[r²SCAN+rVV10] PbSiP₂ in P3m1, trigonal: theoretical smallest direct gap = 1.246 eV
[HSE06@PBE] double perovskite Ba₂ZnMoO₆, (001) biaxial strain, ε = -1.5%: theoretical smallest direct gap = 4.204 eV
[MS2] chalcopyrite CdSiAs₂: theoretical smallest direct gap = 1.190 eV [measured: band gap 1.55 eV]
[r2SCAN meta-GGA] SbGaN₂ in P3m1, trigonal: theoretical smallest direct gap = 0.781 eV